Calculated properties

formula	symmetry	system	method	volume [Å³/atom]	measured
InGaAl₂O₆	R3, no. 146	-	MACE-MPA-0 (machine-learned potential)	10.1	-
SrHfNi₄Si₄	C2/m, no. 12	(010) biaxial strain, ε = -1.5%	PBEsol	14.2	-
Pb4Se3Te	C2/m	-	PET-MAD-S 1.6 (machine-learned potential)	31.0	-
ZrWO₂	P-6, no. 174	-	PBE	12.1	-
ordered AlAs₀.₅P₀.₅	P-4m2, no. 115	-	PBEsol	21.7	-
orthorhombic BaTiO₃	-	(001) biaxial strain, ε = +3%	LDA	13.0	unstrained BaTiO3 (Amm2): volume 12.87 Å³/atom (diffraction)
MgHgSeTe	Pmm2	-	MS2	30.7	-
PtTaRu₂	Fm-3m, no. 225	-	PET-OMAD-S (machine-learned potential)	14.9	-
ordered Ga₀.₅Al₀.₅N	P3m1, no. 156	(0001) biaxial strain, ε = -1.6%	PET-OMAD-S (machine-learned potential)	10.7	-
CuCo3	P4/mmm	-	MACE-MPA-0 (machine-learned potential)	11.2	-
FeMnB₈	P2/m, no. 10	-	SevenNet-l3i5 (machine-learned potential)	7.3	-
Sr₄Al₂TaNbO₁₂	I4/mmm, no. 139	-	r2SCAN+rVV10	11.9	-
Co₂AgAl₂	R-3m, no. 166	-	PBEsol	13.3	-
AgAlSSe	Cc	+0.75% biaxial strain in the (010) plane	MACE-MPA-0 (machine-learned potential)	23.8	-
WReS₂Se₂	P3m1, no. 156	-	PBE+D3(BJ)	18.2	-
ordered Ge₀.₇₅Si₀.₂₅	R3m, no. 160	-	SevenNet-l3i5 (machine-learned potential)	22.8	-
RuGe	Pnma, no. 62	-	r²SCAN	14.7	-
ZrGe₂SiO₈	Cmmm, no. 65	(001) biaxial strain, ε = -1.6%	PET-MAD-S 1.6+D3(BJ) (machine-learned potential)	9.5	-
CdMg₃S₂Se₂	P3m1, no. 156	-	PET-OMAD-S (machine-learned potential)	24.8	-
SiO₂	C2/c, no. 15	-	PET-OMAD-S (machine-learned potential)	15.2	volume 17.22 Å³/atom (diffraction)
CdMg₂ZnO₄	Pm, no. 6	-	PBEsol	12.9	-
ordered PtS₁.₂₅Se₀.₇₅	Cm, no. 8	-	MACE-MPA-0 (machine-learned potential)	22.0	-
LiPSe₂	Cc, no. 9	(100) biaxial strain, ε = +0.8%	PET-OMAD-S (machine-learned potential)	20.3	-
BaSrRu2O6	Amm2	-1.2% biaxial strain in the (001) plane	MACE-MPA-0 (machine-learned potential)	13.0	-